* BaK₂S₂ [P3̄m1, no. 164], -0.5% [112̄0] uniaxial strain: WC (remark: doubtful) directionally averaged hole effective mass (harmonic mean) 2.518 mₑ
* In4Te2SeS [P3m1]: PBE+D3(BJ) (remark: doubtful) mass density 5.524 g/cm3
* Bi₄Se₃S₃, 2D slab: PBE calculated band gap Eg 1.02 eV
* GaAlP2 [Pm], Pm order with 56% unlike pairs: PBEsol mass density 3.246 g/cm3, average nearest-neighbor distance 2.360 Å, a 6.677 Å, b-axis length 3.860 Å, c 9.445 Å, lattice parameter β (conventional cell) 90.05 deg
* Ba2CaAs2 [Cmc21], +1.2% biaxial strain in the (001) plane: HSE06@PBE calculated minimum vertical band gap 1.604 eV
* Ge₆SeTe₅ [Cm, no. 8], ε_biax = +2% in the (001) plane: PBEsol volume per atom 26.0 Å³/atom
* Cr₃Fe₃Ni₂C₂ [P4̄m2, no. 115], +1.6% [110] uniaxial strain: LDA magnetization M 0.51 Bohr magnetons per atom
* ScAgS₂ [R3m, no. 160], +4.5% shear deformation between [0001] and [112̄0]: PBEsol E(ε) − E(0) 1.795 meV per atom, shearing stress 0.660 GPa
* In₂AlP₂As [P3m1, no. 156]: PBE formation energy per atom -0.33 eV/atom
* Ag2Ge2O3 [R-3m], at 4.5 GPa: PBEsol calculated minimum vertical band gap 0.666 eV
* GaBS₂ [P6̄m2, no. 187], ε_biax = -2.4% in the (0001) plane: rev-vdW-DF2 E(ε) − E(0) 14.32 meV per atom, average in-plane normal stress (+ tensile, − compressive) -5.696 GPa
* W₂GeSiO₈ [Pmmm, no. 47], +6.75% shear deformation between [001] and [100]: PBE calculated band gap Eg 0.00 eV
* WPI [P6̄m2, no. 187]: optB88-vdW electronic density of states near the Fermi level (within about 0.2 eV) 0.771 states/eV per atom
* ScAl3O6 [P-3m1]: r2SCAN+rVV10 (remark: doubtful: it includes the strain energy of another functional's geometry) formation energy per atom -3.46 eV/atom
* Ba₃HfTi₂O₉ [Pmm2, no. 25]: r2SCAN me* 0.88 mₑ
* AgCuMn₂Sb₂ [P4̄m2, no. 115], ε_biax = +1.5% in the (001) plane: MACE-MPA-0 (machine-learned potential) volume per atom 19.0 Å³/atom
* Fe3Ni [Pm-3m]: EAM (force field) volume per atom 11.6 Å³/atom
* YBi₂ [Cmce, no. 64]: revPBE (remark: doubtful: it includes the strain energy of another functional's geometry) formation energy per atom -0.53 eV/atom
* cobalt(IV) oxide (CoO₂), 2D slab, uniaxial strain of +3.2% in the sheet plane, transverse to the shortest primitive vector: WC work function φ 7.73 eV
* demicheleite-(Br) (BiSBr) [Pnma], +3% biaxial strain in the (100) plane: PBE+D3(BJ) a 7.952 Å, b-axis length 4.176 Å, c 10.02 Å, mass density 6.407 g/cm3, average nearest-neighbor distance 2.767 Å, shortest Bi–neighbor distance in the first coordination shell 2.619 Å; vs experiment: BiSBr (Pnma): a = 8.02, b = 4.01, c = 9.7 Å (diffraction, on the paper's own axes); unstrained BiSBr (Pnma): density = 6.83 g/cm³ (298 K, X-ray)
* γ-copper monobromide [F4̄3m, no. 216], ε_biax = +2% in the (111) plane: HSEsol calculated minimum vertical band gap 1.982 eV; vs experiment: unstrained CuBr (cubic, F-43m): band gap = 2.94 eV (293 K)
* Pb3CdTe4 [Imma], -2.4% biaxial strain in the (100) plane: GFN1-xTB (tight binding) E(ε) − E(0) 26.27 meV per atom, average in-plane normal stress (+ tensile, − compressive) -6.380 GPa
* CdZn₃O₄ [P3m1, no. 156]: MACE-MPA-0 (machine-learned potential) volume per atom 13.5 Å³/atom
* AuCuIn₂Sn₄ [P3̄m1, no. 164]: PBEsol electronic density of states near the Fermi level (within about 0.2 eV) 0.363 states/eV per atom
* ZnReS₄ [P2/m, no. 10], under an applied pressure of 6 GPa: SevenNet-l3i5 (machine-learned potential) (remark: doubtful: it relaxed to a cell whose proportions differ from the given one's by over 8%) volume per atom 16.0 Å³/atom
* GeBi2Ga2S7 [P-3m1]: HSE06 (remark: doubtful: the step to a band edge, which was taken from another method's bands, may not hold here) calculated minimum vertical band gap 1.224 eV
* HfTi₂SiO₈ [Pmmm, no. 47]: SevenNet-l3i5 (machine-learned potential) formation energy per atom -2.92 eV/atom
* CrNbO4 [I-4m2], +3% biaxial strain in the (001) plane: PBEsol electronic density of states near the Fermi level (within about 0.2 eV) 0.106 states/eV per atom, DOS spin polarization near EF 68.42 %, largest on-site spin moment 2.343 μB, E(ε) − E(0) 23.47 meV per atom, average in-plane normal stress (+ tensile, − compressive) 10.63 GPa
* Ta₃S₂ [Aem2, no. 39], ε_biax = +3% in the (100) plane: r2SCAN calculated band gap Eg 0.00 eV
* hexagonal molybdenum monophosphide, -3% [112̄0] uniaxial strain: PBEsol c 3.193 Å, mass density 7.575 g/cm3, average nearest-neighbor distance 2.425 Å, shortest P–neighbor distance in the first coordination shell 2.425 Å, distance from P to its farthest first-shell neighbor 2.441 Å, average strain perpendicular to the loading direction 0.752 %; vs experiment: unstrained MoP (P-6m2): density = 7.2 g/cm³ (X-ray); unstrained MoP (WC type, hexagonal, P-6m2): a = 3.23, c = 3.207 Å
* WCr2B3 [C2/m]: PBEsol mass density 9.903 g/cm3, average nearest-neighbor distance 1.978 Å, a 8.034 Å, b-axis length 3.010 Å, c 8.883 Å, lattice parameter β (conventional cell) 90.45 deg
* WCrS2Se2 [P3m1], -3% biaxial strain in the (0001) plane: PBE+D3(BJ) volume per atom 16.9 Å³/atom